Relaxed structures from a DFT study of Nb on Li's site in LiTaO3 (R3c)

They can include metastable forms and reference structures, such as a clean host or a free molecule. Learned potentials proposed many of the starting structures, and made any amorphous part.

A periodic cell (Li15NbO48Ta16, charge +1, net moment 3 μB), relaxed in DD-RSH-CAM with forces of up to 0.17 eV/Å left:
80
Lattice="5.1374 -8.8982 0 -5.1374 -8.8982 0 -5.1374 -2.9661 -9.201" pbc="T T T"
Li -2.581 -16.305 -9.196
Nb 0.006 -11.863 -8.974
Ta -5.14 -14.832 -8.492
Ta -7.666 -10.36 -8.503
Ta -2.62 -10.357 -8.501
Ta -5.136 -5.987 -8.503
O -4.216 -19.456 -7.507
O -4.11 -16.108 -7.525
O -6.759 -15.08 -7.528
O -1.606 -15.039 -7.513
O -4.543 -13.295 -7.532
O -6.722 -11.666 -7.509
O -1.587 -11.713 -7.51
O -4.217 -10.608 -7.523
O -1.947 -8.879 -7.518
O -7.081 -8.837 -7.525
O -4.117 -7.246 -7.517
O -4.468 -4.417 -7.508
Li -5.138 -17.754 -6.893
Li -7.672 -13.372 -6.883
Li -2.602 -13.37 -6.89
Li -5.142 -8.903 -6.87
Ta -2.562 -16.323 -6.193
Ta -5.138 -11.863 -6.189
Ta -2.575 -7.424 -6.192
Ta 0 -11.866 -6.093
O -3.583 -17.599 -5.227
O -3.179 -14.778 -5.228
O -6.155 -13.162 -5.222
O -0.997 -13.175 -5.189
O -3.516 -12.099 -5.227
O -5.745 -10.337 -5.227
O -0.634 -10.344 -5.19
O -3.579 -8.707 -5.22
O -6.081 -7.645 -5.221
O -0.936 -7.649 -5.222
O -3.17 -5.888 -5.232
O -3.503 -3.173 -5.19
Li -5.135 -14.834 -4.64
Li -7.691 -10.362 -4.613
Li -2.591 -10.385 -4.614
Li -5.124 -5.953 -4.628
Ta -2.59 -13.376 -3.893
Ta -5.14 -8.9 -3.889
Ta -0.014 -8.873 -3.893
Ta -2.544 -4.455 -3.891
O -1.627 -18.031 -2.929
O -1.569 -14.635 -2.914
O -4.203 -13.568 -2.912
O 0.943 -13.572 -2.932
O -1.952 -11.825 -2.936
O -4.122 -10.188 -2.923
O 1.007 -10.191 -2.928
O -1.617 -9.122 -2.917
O -4.527 -7.371 -2.927
O 0.624 -7.369 -2.915
O -1.56 -5.749 -2.908
O -1.953 -2.932 -2.921
Li -2.552 -16.315 -2.317
Li -5.151 -11.852 -2.323
Li -0.002 -11.866 -2.311
Li -2.581 -7.437 -2.313
Ta 0.031 -14.789 -1.626
Ta -2.544 -10.438 -1.63
Ta 2.513 -10.382 -1.627
Ta -0.001 -5.936 -1.599
O -1.037 -16.091 -0.654
O -3.137 -8.849 -0.66
O -0.956 -1.748 -0.653
O -0.604 -13.299 -0.632
O -3.578 -11.683 -0.624
O 1.552 -11.672 -0.628
O -0.941 -10.618 -0.629
O 1.954 -8.852 -0.63
O -0.993 -7.222 -0.602
O -3.505 -6.156 -0.627
O 1.615 -6.148 -0.603
O -0.616 -4.424 -0.605
Li -2.546 -13.346 0.001
Li -0.003 -8.92 -0.001

A periodic cell (Li15NbO48Ta16, charge +2, net moment 2 μB), relaxed in HSE06 with forces of up to 0.19 eV/Å left:
80
Lattice="5.1374 -8.8982 0 -5.1374 -8.8982 0 -5.1374 -2.9661 -9.201" pbc="T T T"
Li -7.677 -16.291 -9.174
Li -2.617 -16.306 -9.193
Nb -5.045 -2.969 -9.032
Ta -5.138 -14.828 -8.472
Ta -7.613 -10.339 -8.485
Ta -2.664 -10.316 -8.498
Ta -5.169 -6.037 -8.522
O -1.528 -11.691 -7.601
O -4.524 -4.376 -7.566
O -4.188 -19.471 -7.513
O -4.112 -16.13 -7.524
O -6.776 -15.057 -7.52
O -1.635 -15.032 -7.517
O -4.519 -13.285 -7.527
O -6.709 -11.693 -7.508
O -4.218 -10.587 -7.499
O -1.945 -8.851 -7.52
O -7.038 -8.828 -7.519
O -4.132 -7.246 -7.514
Li -5.139 -17.759 -6.913
Li -2.584 -13.347 -6.928
Li -2.553 -4.471 -6.89
Li -5.134 -8.889 -6.8
Ta -2.567 -16.322 -6.176
Ta -5.144 -11.876 -6.163
Ta -2.572 -7.412 -6.17
Ta -0.003 -11.848 -6.08
O -3.588 -17.621 -5.23
O -3.201 -14.781 -5.218
O -6.147 -13.185 -5.205
O -0.997 -13.186 -5.218
O -3.496 -12.089 -5.223
O -5.76 -10.337 -5.221
O -0.669 -10.327 -5.209
O -3.586 -8.712 -5.22
O -6.074 -7.634 -5.215
O -0.93 -7.626 -5.214
O -3.199 -5.868 -5.232
O -3.5 -3.163 -5.198
Li -5.138 -14.841 -4.648
Li -7.686 -10.357 -4.594
Li -2.612 -10.371 -4.614
Li -5.125 -5.961 -4.632
Ta -2.592 -13.387 -3.897
Ta -5.143 -8.901 -3.873
Ta -0.019 -8.879 -3.887
Ta -2.548 -4.453 -3.878
O -1.646 -18.024 -2.929
O -1.577 -14.656 -2.903
O -4.216 -13.552 -2.914
O 0.932 -13.562 -2.914
O -1.917 -11.834 -2.944
O -4.118 -10.207 -2.925
O 0.996 -10.204 -2.932
O -1.629 -9.111 -2.914
O -4.519 -7.372 -2.913
O 0.641 -7.358 -2.923
O -1.567 -5.772 -2.904
O -1.946 -2.929 -2.92
Li -2.558 -16.333 -2.329
Li 0.018 -11.862 -2.282
Li -5.157 -11.838 -2.333
Li -2.597 -7.447 -2.319
Ta -2.524 -10.481 -1.652
Ta 0.025 -14.775 -1.624
Ta 2.503 -10.374 -1.619
Ta -0.002 -5.946 -1.623
O -3.17 -8.857 -0.669
O -0.94 -1.717 -0.661
O -0.969 -16.172 -0.609
O -0.63 -13.302 -0.617
O -3.578 -11.695 -0.623
O 1.549 -11.687 -0.627
O -0.93 -10.61 -0.625
O 1.943 -8.838 -0.628
O -0.971 -7.246 -0.604
O -3.511 -6.177 -0.617
O 1.651 -6.134 -0.627
O -0.647 -4.424 -0.622
Li 0 -8.947 0

A periodic cell (Li15NbO48Ta16, charge +1, net moment 3 μB), relaxed in HSE06 with forces of up to 0.18 eV/Å left:
80
Lattice="5.1374 -8.8982 0 -5.1374 -8.8982 0 -5.1374 -2.9661 -9.201" pbc="T T T"
Li -7.681 -16.313 -9.192
Li -2.58 -16.303 -9.188
Li -5.142 -11.887 -9.193
Nb 0.007 -11.864 -8.984
Ta -5.141 -14.831 -8.487
Ta -7.671 -10.367 -8.503
Ta -2.613 -10.359 -8.501
Ta -5.14 -5.978 -8.502
O -4.234 -19.44 -7.503
O -4.114 -16.125 -7.526
O -6.773 -15.068 -7.53
O -1.621 -15.028 -7.515
O -4.526 -13.289 -7.535
O -6.724 -11.684 -7.51
O -1.592 -11.734 -7.505
O -4.23 -10.593 -7.526
O -1.93 -8.872 -7.52
O -7.064 -8.834 -7.529
O -4.124 -7.262 -7.52
O -4.445 -4.409 -7.506
Li -5.14 -17.751 -6.883
Li -7.669 -13.372 -6.874
Li -2.603 -13.373 -6.88
Li -5.142 -8.902 -6.862
Ta -2.561 -16.324 -6.189
Ta -5.137 -11.864 -6.186
Ta -2.577 -7.423 -6.187
Ta 0 -11.868 -6.093
O -3.58 -17.616 -5.227
O -3.198 -14.777 -5.232
O -6.147 -13.179 -5.224
O -0.992 -13.194 -5.192
O -3.503 -12.087 -5.227
O -5.762 -10.33 -5.229
O -0.652 -10.337 -5.194
O -3.576 -8.726 -5.221
O -6.066 -7.633 -5.221
O -0.926 -7.633 -5.225
O -3.186 -5.882 -5.234
O -3.487 -3.16 -5.193
Li -5.135 -14.834 -4.633
Li -7.69 -10.361 -4.604
Li -2.591 -10.386 -4.605
Li -5.123 -5.953 -4.618
Ta -2.59 -13.38 -3.892
Ta -5.14 -8.9 -3.883
Ta -0.017 -8.871 -3.89
Ta -2.543 -4.454 -3.889
O -1.641 -18.016 -2.931
O -1.571 -14.651 -2.916
O -4.217 -13.557 -2.916
O 0.932 -13.555 -2.939
O -1.933 -11.824 -2.943
O -4.128 -10.208 -2.925
O 0.998 -10.208 -2.935
O -1.631 -9.111 -2.921
O -4.507 -7.366 -2.931
O 0.641 -7.362 -2.919
O -1.563 -5.767 -2.911
O -1.938 -2.926 -2.925
Li -2.552 -16.313 -2.309
Li -5.153 -11.853 -2.314
Li -0.002 -11.866 -2.302
Li -2.578 -7.439 -2.306
Ta 0.038 -14.788 -1.626
Ta -2.545 -10.445 -1.63
Ta 2.508 -10.378 -1.627
Ta -0.001 -5.938 -1.595
O -1.029 -16.105 -0.665
O -3.153 -8.849 -0.673
O -0.948 -1.733 -0.664
O -0.62 -13.294 -0.636
O -3.573 -11.705 -0.628
O 1.556 -11.69 -0.63
O -0.928 -10.606 -0.632
O 1.933 -8.844 -0.636
O -0.988 -7.24 -0.605
O -3.488 -6.141 -0.63
O 1.629 -6.134 -0.606
O -0.633 -4.418 -0.609

A periodic cell (Li15NbO48Ta16, charge +3, atomic moments summing to 0.8 μB), relaxed in r2SCAN with forces of up to 0.29 eV/Å left:
80
Lattice="5.1374 -8.8982 0 -5.1374 -8.8982 0 -5.1374 -2.9661 -9.201" pbc="T T T"
Li -7.673 -16.276 -9.172
Li -2.629 -16.291 -9.196
Li -5.14 -11.923 -9.165
Nb -5.091 -3.035 -9.081
Ta -5.139 -14.843 -8.458
Ta -7.569 -10.305 -8.475
Ta -2.673 -10.296 -8.513
Ta -5.168 -6.075 -8.496
O -4.207 -19.528 -7.595
O -1.467 -11.696 -7.642
O -4.527 -4.399 -7.576
O -4.115 -16.164 -7.519
O -6.798 -15.057 -7.521
O -1.653 -15.03 -7.506
O -4.5 -13.302 -7.518
O -6.696 -11.703 -7.515
O -4.213 -10.586 -7.494
O -1.92 -8.861 -7.519
O -7.012 -8.834 -7.488
O -4.142 -7.3 -7.51
Li -5.133 -17.793 -6.929
Li -7.689 -13.367 -6.909
Li -2.576 -13.337 -6.931
Li -5.122 -8.907 -6.743
Ta -2.58 -16.316 -6.157
Ta -5.135 -11.887 -6.158
Ta -2.574 -7.415 -6.166
Ta 0.008 -11.861 -6.068
O -3.591 -17.647 -5.224
O -3.237 -14.786 -5.203
O -6.144 -13.201 -5.203
O -0.992 -13.206 -5.219
O -3.473 -12.083 -5.221
O -5.766 -10.344 -5.22
O -0.683 -10.337 -5.222
O -3.585 -8.729 -5.214
O -6.074 -7.63 -5.202
O -0.926 -7.623 -5.203
O -3.217 -5.871 -5.234
O -3.477 -3.147 -5.202
Li -5.156 -14.837 -4.638
Li -7.675 -10.351 -4.594
Li -2.622 -10.371 -4.632
Li -5.123 -5.972 -4.601
Ta -2.595 -13.403 -3.903
Ta -5.148 -8.906 -3.865
Ta -0.033 -8.869 -3.896
Ta -2.545 -4.45 -3.883
O -1.665 -18.027 -2.925
O -1.574 -14.672 -2.905
O 0.927 -13.561 -2.911
O -4.223 -13.541 -2.903
O -1.897 -11.849 -2.923
O -4.124 -10.215 -2.904
O 0.966 -10.238 -2.934
O -1.648 -9.096 -2.883
O -4.504 -7.378 -2.911
O 0.653 -7.373 -2.915
O -1.563 -5.791 -2.914
O -1.934 -2.936 -2.901
Li -2.551 -16.333 -2.334
Li 0.015 -11.895 -2.252
Li -5.158 -11.834 -2.32
Li -2.594 -7.414 -2.329
Ta -2.507 -10.508 -1.673
Ta 0.034 -14.784 -1.624
Ta 2.446 -10.377 -1.645
Ta -0.007 -5.938 -1.64
O -0.962 -16.237 -0.636
O -0.643 -13.315 -0.614
O -3.599 -11.681 -0.615
O 1.54 -11.708 -0.623
O -0.937 -10.601 -0.605
O -3.299 -8.884 -0.58
O 1.922 -8.851 -0.616
O -0.988 -7.278 -0.624
O -3.493 -6.177 -0.612
O 1.659 -6.121 -0.63
O -0.674 -4.429 -0.622
O -0.946 -1.655 -0.633

A periodic cell (Li15NbO48Ta16, charge -1, atomic moments summing to 0.8 μB), relaxed in r2SCAN with forces of up to 0.15 eV/Å left:
80
Lattice="5.1374 -8.8982 0 -5.1374 -8.8982 0 -5.1374 -2.9661 -9.201" pbc="T T T"
Li -5.149 -11.825 -9.166
Li -7.664 -7.418 -9.159
Li -2.549 -7.446 -9.183
Nb -0.011 -11.755 -8.79
Ta -5.14 -14.837 -8.497
Ta -7.821 -10.421 -8.546
Ta -2.463 -10.416 -8.504
Ta -5.121 -5.933 -8.496
O -4.131 -16.122 -7.512
O -6.783 -15.056 -7.537
O -1.615 -15.006 -7.513
O -4.523 -13.3 -7.54
O -6.76 -11.691 -7.531
O -4.232 -10.606 -7.523
O -1.886 -8.871 -7.516
O -7.087 -8.818 -7.518
O -4.123 -7.271 -7.522
O -4.368 -4.429 -7.469
O -1.69 -11.851 -7.375
O -4.264 -19.291 -7.339
Li -5.148 -8.923 -6.972
Li -7.64 -13.351 -6.825
Li -2.647 -13.423 -6.817
Li -0.02 -8.79 -6.778
Ta -2.527 -16.368 -6.219
Ta -5.13 -11.807 -6.245
Ta -2.582 -7.429 -6.198
Ta -0.018 -11.846 -6.117
O -6.145 -13.191 -5.251
O -3.566 -17.609 -5.19
O -3.215 -14.781 -5.244
O -0.984 -13.223 -5.163
O -3.53 -12.085 -5.212
O -5.8 -10.314 -5.23
O -3.561 -8.754 -5.225
O -6.04 -7.604 -5.209
O -0.913 -7.616 -5.227
O -3.195 -5.899 -5.226
O -3.462 -3.155 -5.182
O -0.691 -10.323 -5.137
Li -2.574 -19.266 -4.601
Li -2.597 -10.413 -4.592
Li -5.114 -5.919 -4.583
Li 0.007 -5.916 -4.577
Ta -2.582 -13.403 -3.924
Ta -5.134 -8.902 -3.894
Ta -0.013 -8.879 -3.884
Ta -2.507 -4.431 -3.918
O 0.938 -13.54 -2.955
O -1.92 -11.822 -2.951
O -4.134 -10.241 -2.952
O -1.635 -17.99 -2.919
O -1.549 -14.669 -2.93
O -4.206 -13.562 -2.907
O 1.015 -10.215 -2.919
O -1.641 -9.084 -2.901
O -4.454 -7.372 -2.938
O 0.656 -7.366 -2.903
O -1.545 -5.763 -2.926
O -1.89 -2.915 -2.904
Li -2.549 -16.283 -2.269
Li 0.005 -11.87 -2.33
Li -2.525 -7.41 -2.279
Li 0.02 -2.999 -2.292
Ta 0.072 -14.79 -1.648
Ta -2.544 -10.448 -1.646
Ta 2.543 -10.375 -1.608
Ta 0.018 -5.955 -1.549
O -1.009 -16.116 -0.733
O -3.231 -8.87 -0.718
O -3.414 -6.064 -0.662
O -0.624 -13.298 -0.644
O -3.561 -11.722 -0.63
O 1.591 -11.704 -0.618
O -0.919 -10.589 -0.64
O 1.921 -8.847 -0.636
O -1.006 -7.247 -0.615
O 1.652 -6.13 -0.601
O -0.63 -4.386 -0.611
O -0.901 -1.632 -0.621
